First-principles data

* K2NaMoO3F3 (P42nm): HSE06 hybrid DFT calculated direct gap Eg^dir 4.65 eV
* RbPF6 (R-3): HSE06 hybrid DFT calculated direct gap Eg^dir 10.25 eV
* K2Pd3S4 (Fddd): HSE06 hybrid DFT calculated direct gap Eg^dir 2.31 eV
* Tm2O3 (R-3c, #167): HSE06 hybrid DFT (remark: 4f levels left out) calculated direct gap Eg^dir 6.31 eV [experimental value: Tm2O3 (Ia-3): band gap 5.4 eV (optical edge)]
* Na2CoTiO4 (Pc, #7): r2SCAN meta-GGA calculated direct gap Eg^dir 2.07 eV
* layered LiNbO2: r2SCAN meta-GGA calculated direct gap Eg^dir 1.84 eV
* RbCaBr3 (Pnma, #62): r²SCAN+rVV10 calculated direct gap Eg^dir 5.39 eV
* Pb3V2O8 (C2, #5): GGA-PBE calculated direct gap Eg^dir 2.90 eV